GeSiO4 (space group P2_1), on the lattice of SnSiO4 | HSE06@PBE | computed Eg^dir: 5.729 eV
InBN2 (space group Pmm2) | DFT (LDA) | computed Eg^dir: 0.286 eV
calcium magnesium antimonide (CaMg2Sb2) (space group P-3m1), +1.5% biaxial strain in the (0001) plane | HSE06@PBE | computed Eg^dir: 1.661 eV
BaSrZrSnO6 (space group F-43m), -1.5% uniaxial strain along [001] | HSE06@PBE | computed Eg^dir: 6.247 eV
rubidium potassium chloride (RbKCl2) (space group P4/mmm), -0.8% uniaxial strain along [001] | PBE0 | computed Eg^dir: 7.008 eV
lanthanum yttrium gallium oxide (LaYGa2O6) (space group P4/mmm) | HSE06@PBE | computed Eg^dir: 5.316 eV
lithium aluminum oxide (LiAlO2) (space group I4/mmm), at 8 GPa | DFT (LDA) | computed Eg^dir: 2.860 eV
La3AgGeS7 (space group P63) | DFT-r2SCAN | computed Eg^dir: 2.452 eV [experimental value: band gap 2.5 eV (hexagonal)]
Mg2Cd2SeTe3 (space group Amm2), -1% uniaxial strain along [001] | DFT-HSE06 | computed Eg^dir: 1.960 eV
cubic NaTaO3 (space group Pm-3m) | GW (G₀W₀@LDA) | computed Eg^dir: 4.774 eV [experimental value: NaTaO3 (orthorhombic perovskite, Pnma): band gap 4.0 eV]
Mg2SSe (space group P3m1) | HSE06@PBE | computed Eg^dir: 3.576 eV
tin germanide (SnGe9) (space group Imm2), at 4 GPa | DFT-PBEsol (remark: doubtful: the gap is so narrow that the bands may be crossed or inverted) | computed Eg^dir: 0.056 eV [experimental value: Ge0.9Sn0.1 (alloy, Fd-3m): smallest direct gap 0.53 eV (film, 59 nm, 82 K, photovoltage spectroscopy)]
SiGe (space group R-3m) | DFT-PBE | computed Eg^dir: 0.370 eV
h-BN (space group P6_3/mmc), -1.2% biaxial strain in the (0001) plane | rev-vdW-DF2 | computed Eg^dir: 3.616 eV [experimental value: BN (hexagonal (layered), P63/mmc): smallest direct gap 6.42 eV (film, 300 K, photocurrent excitation spectroscopy)]
NaLiS2 (space group P63/mmc), +0.75% biaxial strain in the (0001) plane | DFT (LDA) | computed Eg^dir: 0.835 eV
lithium copper mercury iodide (LiCuHgI4) (space group P222) | DFT-PBE | computed Eg^dir: 0.756 eV
Ge2OF2 (space group C2/m) | GW (G₀W₀@PBE) | computed Eg^dir: 4.888 eV
potassium scandium titanium oxide (KScTi2O6) (space group I-42m) | DFT-PBEsol | computed Eg^dir: 2.092 eV
wurtzite GaN | r2SCAN+D4 | computed Eg^dir: 2.422 eV [experimental value: band gap 3.4 eV (wurtzite, optical)]
cadmium lead oxide (CdPb3O4), free-standing 2D crystal | DFT-PBEsol | computed Eg^dir: 1.781 eV
3C-AlN | DFT-HSE06 | computed Eg^dir: 5.566 eV [experimental value: AlN (F-43m): smallest direct gap 5.93 eV (film, spectroscopic ellipsometry)]
tin magnesium oxide (Sn5MgO6) (space group P4mm) | HSE06@PBE | computed Eg^dir: 1.973 eV
ScSnGeSbSe5 (space group P3m1), -1% biaxial strain in the (0001) plane | r2SCAN0 | computed Eg^dir: 1.621 eV
cesium zinc bromide (Cs2ZnBr4) (space group Pnma), +0.5% uniaxial strain along [010] | HSE06@PBE | computed Eg^dir: 5.083 eV